Computed values

AsCaCu in P6_3/mmc, hexagonal by HSE06 → calculated VBM–CBM gap 0.51 eV
CdHf in P4/nmm, tetragonal by r2SCAN → calculated VBM–CBM gap 0.00 eV
SrB4O7 (strontium tetraborate) in Pmn2_1, orthorhombic by HSE06 → calculated VBM–CBM gap 9.18 eV [experiment: optical gap 10.33 eV (orthorhombic Pmn21, optical absorption edge)]
Sc2Ni3Si in R-3m by r2SCAN → calculated VBM–CBM gap 0.00 eV
MnCr2O4 (manganese(II) chromite) in Fd-3m, cubic by r2SCAN → calculated VBM–CBM gap 2.20 eV [experiment: band gap 2.5 eV (single crystal, 10 K, optical conductivity onset from reflectivity)]
NiAs-type TiSb in P63/mmc by revTPSS → calculated VBM–CBM gap 0.00 eV
S4Sc6Zn in C2/m, monoclinic by r2SCAN → calculated VBM–CBM gap 0.00 eV
Ba2N2O11Ti6 in Cm, monoclinic by r2SCANh → calculated VBM–CBM gap 2.95 eV
SrLu2O4 in Cmcm by HSE06 → calculated VBM–CBM gap 4.70 eV
BNZr2 in Cmcm, orthorhombic by HSE06 → calculated VBM–CBM gap 0.00 eV
In5S12Tb3 in P2_1/m, monoclinic by HSE06 (remark: 4f levels left out) → calculated VBM–CBM gap 2.42 eV
K6Se4Zn in P6_3mc, hexagonal by HSE06 → calculated VBM–CBM gap 2.58 eV
Ba2Cd6Ge3 in P-62m, hexagonal by r2SCAN → calculated VBM–CBM gap 0.00 eV
AgO8Ta3 in Ibam, orthorhombic by HSE06 → calculated VBM–CBM gap 3.71 eV
KNb2S4 in Imm2 by r2SCAN → calculated VBM–CBM gap 0.00 eV
InNaS2 in I-42d, tetragonal by HSE06 → calculated VBM–CBM gap 3.02 eV [experiment: InNaS2 (R-3m): band gap 2.3 eV]
OsGa3 in P42/mnm by HSE06 → calculated VBM–CBM gap 1.15 eV
AgZnGaTe3 in I-42d by HSE06 → calculated VBM–CBM gap 1.33 eV
Ru2Si3 in Pbcn by HSE06 → calculated VBM–CBM gap 1.09 eV [experiment: band gap 1.1 eV (300 K)]
ZnSiAs2 (zinc silicon diarsenide) in P-4m2, tetragonal by r2SCAN+rVV10 → calculated VBM–CBM gap 0.46 eV [experiment: ZnSiAs2 (chalcopyrite, I-42d): band gap 1.74 eV (300 K)]
Ag2HgSSnTe3 in Cm, monoclinic by G0W0 with spin-orbit coupling → calculated VBM–CBM gap 0.29 eV
Ag2F6Ir in C2/m, monoclinic by HSE06 → calculated VBM–CBM gap 1.68 eV
PbSnO3 in R-3 by HSE06+D3 → calculated VBM–CBM gap 4.16 eV [experiment: PbSnO3 (Fd-3m): band gap 2.8 eV (powder, UV-vis diffuse reflectance)]
Ag2GeMgSe4 in I-4, tetragonal by HSE06 → calculated VBM–CBM gap 1.58 eV